Computed values

- barium calcium lead oxide BaCa2PbO (P4/mmm, no. 123), +1% biaxial strain in the (100) plane: DFT (PBEsol) min. optical phonon freq. at Γ (imag. as negative) 41.07 cm⁻¹
- B12CaSi (P4/mmm, no. 123): DFT (PBEsol) crystallographic density Dx 2.345 g/cm³, average nearest-neighbour interatomic distance 1.853 Å, cell length a 4.123 Å, cell length c 8.243 Å, avg. NN distance at the Ca site (24 neighbors) 3.033 Å
- tin silicide SnSi5 (I-4m2, no. 119), -1.2% uniaxial strain along [100]: MACE-MPA-0 (machine-learned potential) strain energy per atom 1.042 meV atom⁻¹, tension-positive uniaxial stress -1.224 GPa
- hexagonal zinc selenide, +1% uniaxial strain along [0001], other dimensions held: DFT (PBEsol) (remark: doubtful) low-frequency dielectric constant 10.2; vs expt.: unstrained ZnSe (F-43m): static permittivity 9.1 (clamped)
- strontium lead titanium oxide SrPbTi2O6 (I-42m, no. 121): DFT (PBE) (remark: doubtful) CBM effective mass 0.63 m0
- BaO8Sc2Si2 (P-3c1, no. 165): MACE-MPA-0 (machine-learned potential) enthalpy of formation -3.29 eV/atom
- CeC (Fm-3m): DFT (PBE) density of states N(E) averaged over approximately EF ± 0.2 eV 0.860 states/eV per atom, avg. Fermi velocity vF 3.033 10⁵ m/s
- tungsten molybdenum nitride WMoN2 (Pmm2, no. 25): DFT (PBEsol) compression modulus 388 GPa
- Cu2O (cuprous oxide) (Pn-3m, no. 224): DFT (PBEsol) (remark: doubtful) shear sound speed (polycrystalline) 0.950 km s⁻¹, Debye temperature from elastic wave velocities 138.8 K; vs expt.: Debye temperature 188 K
- wurtzite GaSb (P63mc), +3.38% shear strain between [1-100] and [11-20]: r2SCAN+D3(BJ) strain energy per atom 3.672 meV atom⁻¹, stress in shear 1.227 GPa
- CdFeOS (R3m, no. 160): PET-OMat-S (machine-learned potential) (remark: doubtful: it relaxed to a cell whose proportions differ from the given one's by over 8%) min. optical phonon freq. at Γ (imag. as negative) -130.1 cm⁻¹
- ZrTiO4 (zirconium titanate) (Pmn2_1, no. 31), +2.25% shear strain between [100] and [010]: r2SCAN meta-GGA strain energy per atom 0.590 meV atom⁻¹, stress in shear 0.443 GPa
- CdH4MgO4, 2D sheet, +2% biaxial strain in its plane: DFT (PBEsol) (remark: doubtful) orientationally averaged effective hole mass (harmonic average) 1.145 m0
- HfAlC2 (R-3m), -1% biaxial strain in the (0001) plane: DFT (PBE) cell length a 3.198 Å, cell length c 15.15 Å, crystallographic density Dx 8.517 g/cm³, average nearest-neighbour interatomic distance 2.222 Å, shortest center-to-vertex distance in the Al coordination polyhedron 2.207 Å, longest center-to-vertex distance in the Al coordination polyhedron 2.207 Å
- Pb2BiTaO6 (Pmna): r2SCAN meta-GGA calculated E_gap 0.25 eV
- Hf2HgN2 (P4mm): DFT (PBE) density of states N(E) averaged over approximately EF ± 0.2 eV 0.419 states/eV per atom
- intermetallic WNbMo2 (P2/m, no. 10): DFT (PBEsol) atomic volume 15.9 Å^3/atom
- B2 CoAl (Pm-3m), +1.5% uniaxial strain along [001]: DFT (PBEsol) density of states N(E) averaged over approximately EF ± 0.2 eV 0.419 states/eV per atom, strain energy per atom 1.857 meV atom⁻¹, tension-positive uniaxial stress 3.155 GPa
- intermetallic TiNb2Mo5 (Cm, no. 8), -2.4% biaxial strain in the (001) plane: DFT-LDA density of states N(E) averaged over approximately EF ± 0.2 eV 0.646 states/eV per atom
- As2CoCuSi2 (R3m, no. 160): DFT (PBE) (remark: doubtful: it includes the strain energy of another functional's geometry) enthalpy of formation 0.11 eV/atom
- tungsten rhenium selenide WReSe4, 2D sheet: r2SCAN+rVV10 density of states N(E) averaged over approximately EF ± 0.2 eV 0.318 states/eV per atom
- hafnium aluminum carbide Hf3Al3C5 (P6_3/mmc, no. 194), +1% biaxial strain in the (0001) plane: r2SCAN meta-GGA cell length a 3.352 Å, cell length c 27.26 Å, crystallographic density Dx 8.470 g/cm³, average nearest-neighbour interatomic distance 2.136 Å, shortest center-to-vertex distance in the C coordination polyhedron 1.935 Å, longest center-to-vertex distance in the C coordination polyhedron 2.363 Å
- intermetallic Li2Pt7Pd7 (C2, no. 5), +1% biaxial strain in the (001) plane: DFT (PBEsol) cell length a 9.552 Å, unit-cell parameter b 5.500 Å, cell length c 9.384 Å, crystallographic density Dx 15.20 g/cm³, average nearest-neighbour interatomic distance 2.699 Å, shortest center-to-vertex distance in the Pd coordination polyhedron 2.682 Å
- ruthenium nickel silicide RuNiSi2 (P2_1, no. 4), +1.6% biaxial strain in the (100) plane: DFT-LDA strain energy per atom 6.873 meV atom⁻¹, mean biaxial stress (tension positive) 5.871 GPa
- LaAgOS (lanthanum silver oxysulfide) (P3m1, no. 156), +6.75% shear strain between [1-100] and [0001]: PW91 strain energy per atom 2.932 meV atom⁻¹, stress in shear 0.622 GPa
- tetragonal hafnium oxide, +0.8% biaxial strain in the (001) plane: DFT-LDA calculated Eg^dir 4.462 eV; vs expt.: unstrained HfO2 (phase not stated): smallest direct gap 5.9 eV
- N8SiTi5 (F-43m, no. 216), -2% biaxial strain in the (001) plane: r2SCAN meta-GGA orientationally averaged effective hole mass (harmonic average) 0.677 m0, strain energy per atom 11.85 meV atom⁻¹, mean biaxial stress (tension positive) -9.131 GPa
- intermetallic NiAgCu2 (I-4m2, no. 119), +1.2% uniaxial strain along [110]: PET-MAD-S 1.6 (machine-learned potential) strain energy per atom 0.727 meV atom⁻¹, tension-positive uniaxial stress 1.579 GPa
- Ni (Im-3m): r2SCAN meta-GGA density of states N(E) averaged over approximately EF ± 0.2 eV 1.138 states/eV per atom, avg. Fermi velocity vF 3.796 10⁵ m/s, spin polarisation of the electronic states near the Fermi level -72.71 %, maximum local spin moment 0.697 μ_B; vs expt.: Ni (Fm-3m): ordered moment 0.62 μB (for Ni, neutron scattering)
- Cl2OSr2 (Cmmm, no. 65): revPBE atomic volume 25.0 Å^3/atom
- α-zirconium nitride chloride: DFT-LDA atomic volume 18.6 Å^3/atom; vs expt.: ZrNCl (R-3m): volume 17.29 Å³/atom (diffraction)
- tungsten molybdenum oxide W2MoO9 (Cmmm, no. 65), -1.6% biaxial strain in the (001) plane: PW91 calculated E_gap 0.15 eV